Simulation summary

1. TaGe2 (P6422), on the lattice of TaSi2: r²SCAN (remark: without LO-TO splitting) maximum zone-center phonon frequency (no LO-TO splitting) 294 1/cm
2. InAl3Sb4 (R3m): r²SCAN (remark: without LO-TO splitting) maximum zone-center phonon frequency (no LO-TO splitting) 326 1/cm
3. α-silver gallate, +1% uniaxial strain along [11-20]: r²SCAN (remark: without LO-TO splitting) maximum zone-center phonon frequency (no LO-TO splitting) 668 1/cm [measured: unstrained AgGaO2 (3-layer polytype, R-3m): highest zone-centre phonon = 674 cm⁻¹ (powder, Raman)]
4. In5NP3As (Imm2), -3% uniaxial strain along [100], other dimensions held: GFN1-xTB (tight binding) (remark: without LO-TO splitting) maximum zone-center phonon frequency (no LO-TO splitting) 398 1/cm
5. NaMgTlF4 (I4mm): r²SCAN (remark: without LO-TO splitting) maximum zone-center phonon frequency (no LO-TO splitting) 521 1/cm
6. Hf2Nb5 (R-3m): r²SCAN (remark: without LO-TO splitting) maximum zone-center phonon frequency (no LO-TO splitting) 189 1/cm
7. FeSi-type RuSi (P213): r²SCAN (remark: without LO-TO splitting) maximum zone-center phonon frequency (no LO-TO splitting) 446 1/cm
8. HfVSn (I4/mmm): HSE (remark: without LO-TO splitting) maximum zone-center phonon frequency (no LO-TO splitting) 290 1/cm
9. Ag2CdSiTe4 (I-42m), on the lattice of Ag2CdGeTe4: PET-MAD-S 1.6+D3(BJ) (machine-learned potential) (remark: without LO-TO splitting) maximum zone-center phonon frequency (no LO-TO splitting) 337 1/cm
10. YHfTaO6 (P4_2nm): MACE-MPA-0+D3(BJ) (machine-learned potential) (remark: without LO-TO splitting) maximum zone-center phonon frequency (no LO-TO splitting) 809 1/cm
11. BiP3 (R3): r²SCAN (remark: without LO-TO splitting) maximum zone-center phonon frequency (no LO-TO splitting) 408 1/cm
12. Ba3HfZr2O9 (P-3m1): r²SCAN (remark: without LO-TO splitting) maximum zone-center phonon frequency (no LO-TO splitting) 787 1/cm
13. Cu5Sn (C2/m): PET-OMat-S (machine-learned potential) (remark: without LO-TO splitting) maximum zone-center phonon frequency (no LO-TO splitting) 222 1/cm
14. bismuth scandium oxide (R-3): rVV10 (remark: without LO-TO splitting) maximum zone-center phonon frequency (no LO-TO splitting) 555 1/cm
15. lanthanum oxide iodide (P4/nmm): rev-vdW-DF2 (remark: without LO-TO splitting) maximum zone-center phonon frequency (no LO-TO splitting) 449 1/cm
16. magnesium ditantalate (P4_2/mnm), -0.8% uniaxial strain along [110]: MACE-MPA-0+D3(BJ) (machine-learned potential) (remark: without LO-TO splitting) maximum zone-center phonon frequency (no LO-TO splitting) 887 1/cm
17. CoNiW2As4 (P-3m1), on the lattice of CoNiW2P4: HSE (remark: without LO-TO splitting) maximum zone-center phonon frequency (no LO-TO splitting) 363 1/cm
18. KRbLaYTe4 (P2/m), +1.6% biaxial strain in the (001) plane: SOGGA (remark: without LO-TO splitting) maximum zone-center phonon frequency (no LO-TO splitting) 160 1/cm
19. TiRuNiAl (F-43m): HSE (remark: without LO-TO splitting) maximum zone-center phonon frequency (no LO-TO splitting) 327 1/cm
20. LuCuGe (P63mc): GGA-PBEsol (remark: without LO-TO splitting) maximum zone-center phonon frequency (no LO-TO splitting) 231 1/cm
21. Ca4ZnO5 (I4), +1.8% shear strain between [001] and [110]: rigid-ion Morse (force field) (remark: without LO-TO splitting) maximum zone-center phonon frequency (no LO-TO splitting) 564 1/cm
22. orthorhombic tricopper germanide, +2% biaxial strain in the (010) plane: GGA-PBEsol (remark: without LO-TO splitting) maximum zone-center phonon frequency (no LO-TO splitting) 225 1/cm
23. Pb3SSe2 (P-3m1): PET-OMAD-S (machine-learned potential) (remark: without LO-TO splitting) maximum zone-center phonon frequency (no LO-TO splitting) 180 1/cm
24. Al2C (P-3m1), on the lattice of Al2B: PET-OMat-S (machine-learned potential) (remark: without LO-TO splitting) maximum zone-center phonon frequency (no LO-TO splitting) 594 1/cm
25. MnFe2Sn (Fm-3m): SevenNet-l3i5 (machine-learned potential) (remark: not the ground state; without LO-TO splitting) maximum zone-center phonon frequency (no LO-TO splitting) 235 1/cm
26. Ba2SrPbSe4 (P2/m), +2.25% biaxial strain in the (001) plane: r²SCAN (remark: without LO-TO splitting) maximum zone-center phonon frequency (no LO-TO splitting) 139 1/cm
27. Sn2CN4 (Aea2), +1.2% uniaxial strain along [001]: r²SCAN (remark: without LO-TO splitting) maximum zone-center phonon frequency (no LO-TO splitting) 2183 1/cm
28. Ag10InSn (C2/m), -3% biaxial strain in the (001) plane: r²SCAN (remark: without LO-TO splitting) maximum zone-center phonon frequency (no LO-TO splitting) 163 1/cm
29. In2Ga3BP6 (Pmm2), on the lattice of In2Ga3BAs6: PET-MAD-S 1.6 (machine-learned potential) (remark: without LO-TO splitting) maximum zone-center phonon frequency (no LO-TO splitting) 572 1/cm
30. TaNbWMo (I4/mmm): HSE (remark: without LO-TO splitting) maximum zone-center phonon frequency (no LO-TO splitting) 254 1/cm
31. WO3 (P-421m), +1.5% biaxial strain in the (001) plane: GGA-PBEsol (remark: without LO-TO splitting) maximum zone-center phonon frequency (no LO-TO splitting) 1025 1/cm
32. defect chalcopyrite CdAl2Te4: PET-OMAD-S (machine-learned potential) (remark: without LO-TO splitting) maximum zone-center phonon frequency (no LO-TO splitting) 332 1/cm